compound	space group	system	experiment	functional	result
LiSc$_{2}$O$_{3}$(110) slab	No. 65	-	-	r²SCAN	γ$_{surf}$ 1.4 J m-2
ZrFe$_{3}$Si$_{2}$	No. 12	-	-	r²SCAN	spectral bandwidth of optical hyperbolicity 0.00 eV; chroma C* 4; L* 77; a* (redness/greenness) -1; yellowness (b*) 4; lowest principal plasma energy 1.27 eV
triclinic RuP$_{4}$	-	-	-	r2SCAN+rVV10	E$_{f}$ -0.5 eV atom⁻¹
BiTeO4	Cc	-	-	PBEsol	modulus of elasticity in shear 43 GPa; Young's modulus 112 GPa
Ba2Ag3InSn4	P-4m2	(112) surface	-	r²SCAN	γ$_{surf}$ 0.6 J m-2
chalcopyrite MgSnP$_{2}$	-	-	-	r2SCAN+rVV10	lattice thermal conductivity along the a axis at 300 K from the Boltzmann transport equation with r2SCAN 17.92 W m-1 K-1; κ$_{lat}$,b (300 K, BTE, r2SCAN) 17.92 W m-1 K-1; lattice thermal conductivity κ$_{L}$ in the c direction at 300 K from the phonon BTE with the r2SCAN functional 20.27 W m-1 K-1; phonon MFP at 50% of cumulative κ$_{L}$ at 300 K from the Boltzmann transport equation with r2SCAN 240.9 nm; average LTC at 300 K excluding isotope scattering, from r2SCAN Boltzmann transport calculations 19.73 W m-1 K-1; 4-phonon to total scattering rate ratio τ$_{4ph}$⁻¹/τ$_{tot}$⁻¹ for heat-carrying modes at 300 K (r2SCAN with dispersion correction) 8.2 %
Aurivillius-phase Bi$_{2}$W$_{2}$O$_{9}$	No. 60	-	-	PBEsol, on the structure from r2SCANh	electronic dielectric constant calculated with PBEsol 6.03
CdI2-type HfSe$_{2}$	-	-	smallest direct gap = 2.02 eV (1T, reflectivity)	HSE06	theoretical minimum direct energy gap 2.24 eV